First-principles data

SeO$_{2}$ (space group #26), -2% biaxial strain parallel to (010) by LDA → hole mass (harmonic mean over directions) 2.273 m_e, energy relative to the unstrained cell 2.932 meV/atom, mean in-plane stress, positive in tension -1.678 GPa
YGaO$_{3}$ (space group #99), using the BiGaO$_{3}$ cell parameters by rev-vdW-DF2 (remark: doubtful) → hole mass (harmonic mean over directions) 1.046 m_e
W$_{3}$VS$_{7}$Te (space group #156), magnetic moments reversed on every other (0001) plane by r2SCAN+D3(BJ) → density of states within about 0.4 eV of the Fermi level 0.119 states/eV per atom, largest spin moment on one atom 0.895 μB
TaCr2 (space group P63/mmc) by MACE-MPA-0 (machine-learned potential) → formation energy -0.12 eV per atom; vs measured: TaCr2 (Fd-3m): formation enthalpy = -26.99 kJ/mol (298 K, heat capacity combined with earlier thermochemical measurements)
Co$_{2}$Pb$_{5}$ (space group #166), using the Pt$_{2}$Pb$_{5}$ cell parameters by WC → density of states within about 0.2 eV of the Fermi level 0.978 states/eV per atom
MnIrP (space group #189) by HSE06 → formation energy -0.65 eV per atom
Gd$_{4}$BiSbS$_{4}$ (space group #123) by optB86b-vdW+U → magnetic moment 2.81 μB per atom
Cr5NiTe8 (space group P2/m) by PET-OMat-S (machine-learned potential) → volume 23.7 Å³ per atom
CoSc$_{2}$O (space group #166), [0001] axis strained uniaxially by -3% by HSEsol → density of states within about 0.2 eV of the Fermi level 0.420 states/eV per atom, mean Fermi velocity 4.914 10⁵ m/s, energy relative to the unstrained cell 8.267 meV/atom, uniaxial stress, positive in tension -6.527 GPa
CsSnBr3 (space group P4/mbm), on the lattice of CsPbBr3 by r2SCAN → onset of strong absorption (10 per μm) 2.260 eV, reflectance at 589 nm 19.31 %, refractive index at 589 nm 2.482, extinction coefficient at 589 nm 0.423, refractive index at 193 nm 1.512, extinction coefficient at 193 nm 0.514
MgLaPt$_{2}$Al$_{2}$ (space group #164) by PET-MAD-S 1.6 (machine-learned potential) (remark: without LO-TO splitting) → highest zone-center phonon 328 cm⁻¹
PbSrInSbO6 (space group F-43m), on the lattice of PbSrBiSbO6 by HSE06 → computed smallest direct gap 1.877 eV
Ni2In-type BaF$_{2}$, at a pressure of 4 GPa by WC → electron effective mass 0.58 electron masses
TaPd$_{8}$ (space group #139) by GFN1-xTB (tight binding) → shear modulus (Hill average) 46.11 GPa, Young's modulus (Hill average) 126.5 GPa, elastic constant C11 237.9 GPa, elastic constant C12 116.7 GPa, elastic constant C13 143.6 GPa, elastic constant C33 201.0 GPa
In$_{5}$AlAs$_{4}$Sb$_{2}$ (space group #25), using the In$_{5}$AlP$_{4}$Sb$_{2}$ cell parameters by r2SCAN → mean distance to the nearest neighbour 2.570 Å, mean distance from the As site to its 4 nearest neighbours 2.580 Å
FeSi-type CrGe, +1.5% strain along the [111] axis, no transverse cell relaxation by N12 → density of states within about 0.2 eV of the Fermi level 1.056 states/eV per atom, spin polarisation near the Fermi level 29.01 %, largest spin moment on one atom 0.804 μB
InAl$_{2}$N$_{2}$As (space group #156), using the InAl$_{2}$N$_{2}$P cell parameters by PBEsol → density of states within about 0.2 eV of the Fermi level 0.140 states/eV per atom
RbBe$_{4}$As$_{3}$ (space group #123), using the CsBe$_{4}$As$_{3}$ cell parameters by HSE06 → computed band gap 1.11 eV
InGa$_{6}$P$_{4}$Sb$_{3}$ (space group #8), [010] axis strained uniaxially by +1.5% by r2SCAN+D4 → median energy of the optical transitions 3.791 eV
Pb$_{3}$CdSSe$_{3}$ (space group #44), [100] axis strained uniaxially by +1% by PBEsol (remark: doubtful) → electron effective mass 0.17 electron masses
Pt$_{3}$NiS$_{8}$ (space group #166), biaxially strained by +2.4% in the (10$\bar{1}$0) plane, cell otherwise fixed by PBEsol+DMFT → computed band gap 0.32 eV
FePt$_{5}$ (space group #123) by PBEsol+DMFT → largest lasting moment of a d shell in the paramagnet 2.716 μB, largest instantaneous moment of a d shell 2.910 μB
CS$_{2}$ (space group #136), at a pressure of 0.5 GPa by PET-OMAD-S+D3(BJ) (machine-learned potential) → lowest optical phonon at the zone centre (negative if imaginary) 74.79 cm⁻¹
Cu2ZnTiS4 (copper zinc titanium sulfide) (space group I-4, no. 82) by PBEsol → shear modulus (Hill average) 21.62 GPa, Young's modulus (Hill average) 59.97 GPa, elastic constant C11 107.8 GPa, elastic constant C12 77.69 GPa, elastic constant C13 78.67 GPa
In$_{2}$Al$_{3}$AsP$_{4}$ (space group #160) by r2SCAN → bulk modulus 78 GPa
Zr$_{4}$MoN$_{5}$ (space group #166) by r2SCAN+rVV10 → density of states within about 0.2 eV of the Fermi level 0.450 states/eV per atom
ZrS2 (space group P63mc) by LDA → electron effective mass 0.58 electron masses
Pt$_{7}$Ge$_{3}$Si (space group #187) by HSE06 → volume 15.8 Å³ per atom
Sr4CaS5 (space group I4/mmm) by r2SCAN → elastic Debye temperature 358.9 K
SrCoGaO$_{6}$ (space group #163) by HSE06 → magnetic moment 0.44 μB per atom
SnSiO$_{4}$ (space group #149), +3% biaxial strain parallel to (0001) by r2SCAN → computed smallest direct gap 2.680 eV
SrAu$_{2}$GeO$_{4}$ (space group #23) by revPBE0 → computed smallest direct gap 2.961 eV, median energy of the optical transitions 7.793 eV